In₃Te₄ (No. 166)
functional: rVV10
remark: without LO-TO splitting
highest-frequency Γ mode without LO–TO splitting: 138 cm^-1

GePtO₄ (No. 65)
functional: PBEsol
remark: without LO-TO splitting
highest-frequency Γ mode without LO–TO splitting: 801 cm^-1

TaNbPd₂ (No. 123)
functional: PET-OMat-S (machine-learned potential)
remark: without LO-TO splitting
highest-frequency Γ mode without LO–TO splitting: 212 cm^-1

ZrTi2Ni3Si3 (P3m1), on the lattice of ZrTi2Pt3Si3
functional: r²SCAN
remark: without LO-TO splitting
highest-frequency Γ mode without LO–TO splitting: 278 cm^-1

monoclinic Ga₂O₃, -1.5% (010) biaxial strain
functional: r²SCAN
remark: without LO-TO splitting
highest-frequency Γ mode without LO–TO splitting: 785 cm^-1
measured: unstrained Ga2O3 (monoclinic beta, C2/m): highest zone-centre phonon = 766.7 cm⁻¹ (single crystal, 300 K, Raman scattering)

Sc₂O (No. 164)
functional: r²SCAN
remark: without LO-TO splitting
highest-frequency Γ mode without LO–TO splitting: 403 cm^-1

PbCd₃Se₃Te (No. 25), +1.5% (010) biaxial strain
functional: r²SCAN
remark: without LO-TO splitting
highest-frequency Γ mode without LO–TO splitting: 173 cm^-1

LiSi2As3 (Imm2)
functional: r²SCAN
remark: without LO-TO splitting
highest-frequency Γ mode without LO–TO splitting: 423 cm^-1

Heusler MnCo₂Si (No. 225), -0.5% (001) biaxial strain
functional: HSE06
remark: without LO-TO splitting
highest-frequency Γ mode without LO–TO splitting: 320 cm^-1

CsAlTe₂ (No. 140)
functional: SG4
remark: without LO-TO splitting
highest-frequency Γ mode without LO–TO splitting: 336 cm^-1

GaAl4N2As3 (I-4m2)
functional: HSE06
remark: without LO-TO splitting
highest-frequency Γ mode without LO–TO splitting: 574 cm^-1

BaIrGeO₆ (No. 149)
functional: HSE06
remark: not the ground state; without LO-TO splitting
highest-frequency Γ mode without LO–TO splitting: 756 cm^-1